First-principles data

spinel cadmium indate [Fd-3m] | r²SCAN | volume 13.9 Å³ per atom [lab value: volume = 13.75 Å³/atom (diffraction)]